Computed values

| Compound | Symmetry | System | Functional | Result | observed |
|---|---|---|---|---|---|
| LaCoAl6 | P4/mmm | - | r2SCAN | V/N 19 Å^3/atom | - |
| TaCo3 | I4/mmm, tetragonal | at the lattice parameters of TaIr3 | r2SCAN | magnetization M 0.7 μB per atom | - |
| BAl3P3As | P3m1 | - | PBEsol | elastic constant C13 47.59 GPa; elastic constant C33 220.4 GPa; elastic constant C44 36.73 GPa; Hill-averaged Poisson ratio 0.280; hardness (Vickers, empirical estimate) 6.988 GPa; isotropic aggregate VP 7.271 km s⁻¹ | - |
| beta-manganese dioxide | - | ε_biax = +0.75% in the (001) plane | r2SCAN | highest spin magnetic moment among all atomic sites 2.401 μ_B; strain energy per atom 1.485 meV atom⁻¹; mean in-plane stress (negative in compression) 3.432 GPa | unstrained MnO2 (rutile, P42/mnm): ordered moment = 2.34 μB (for Mn, neutron scattering) |